Computed values

| formula | space group | theory | energy of formation [eV/atom] | experiment |
|---|---|---|---|---|
| BaPbSi2O6 | Cmcm | r²SCAN | -2.82 | - |
| RbBa2Ta3O10 | P4/mmm | r²SCAN | -3.16 | - |
| Hf3N | R-3c | r²SCAN | -1.03 | - |
| palmierite-type Ba3V2O8 | - | r²SCAN | -3.15 | - |
| Sc2(TeO3)3 | P21/c | r²SCAN | -2.08 | - |
| BiSc3Te2 | R-3m | r²SCAN | -1.18 | - |
| NbICl3 | Immm | r2SCAN+rVV10 | -1.35 | - |
| Fe3Co3Ga2B | P-62m | r²SCAN | -0.14 | - |
| Rb3GaO3 | C2/m | r2SCANh | -1.72 | - |
| Ca9Bi3N2 | P-3m1 | r²SCAN | -1.04 | - |
| Rb2Ba(CO3)2 | R-3m | r²SCAN | -2.12 | - |
| Gd3InO6 | R-3 | r2SCAN+rVV10 | -3.31 | - |
| BaRhP | P2_13 | r²SCAN | -1.13 | - |
| Cu2ZnSnS4 | I-4 | HSE | -0.59 | formation enthalpy -468 kJ/mol (at 298 K, by reaction calorimetry from simple sulphides) |
| ThSc2Mg | P4/mmm | r²SCAN | -0.02 | - |
| perovskite GdVO3 | - | r²SCAN | -3.25 | - |
| Heusler Ni2MnSn | Fm-3m | r²SCAN | -0.24 | formation enthalpy -119 kJ/mol (give or take 0.03, by high-temperature direct reaction calorimetry) |
| AgGaSeS | Cc | HSE | -0.61 | - |
| Al2CS | R-3m | r²SCAN | -0.72 | - |
| Rb2GeTeO6 | R3 | r²SCAN | -1.62 | - |
| Sc2Rh3Ge5 | C2/c | r²SCAN | -0.68 | - |
| MgIn2Te4 | I-4 | HSE | -0.63 | - |
| YNb6Sn6 | P6/mmm | r²SCAN | -0.36 | - |
| Mo2TcSe3I | P-1 | r2SCAN+rVV10 | -0.63 | - |